Simulation summary

Mg8Mn3O11 (R-3m) by r²SCAN+U => formation energy -2.74 eV/atom
Zn8CrTa15N32 (#1) by DFT (r2SCAN) (remark: the magnetic order is undecided) => magnetic moment 0.02 μB/atom
Hf3PtN(1 3 0) (#63) by DFT (r2SCAN) => work function 3.92 eV
Ta3GaC2(10-10) (#194) by the study of adsorption in BEEF-vdW (on RPBE's structures) => spread of the adsorption energy of O over BEEF-vdW's ensemble 0.31 eV
Fe31Pd32Sb (#139) by DFT (r2SCAN) => calculated band gap 0.00 eV
MgCoAl4 (#51) by DFT (r2SCAN) => volume 16.0 Å³/atom
1T-ZrTe2 (P-3m1), (0001) surface by r²SCAN+rVV10 => surface energy 0.17 J/m2
CsPbBr2Cl (#63) by HSEsol => calculated least direct gap 3.82 eV, density 4.91 g/cm³, energy above competing phases 5 meV/atom [experiment: CsPbBr2Cl (alloy, Pnma): band gap 2.59 eV]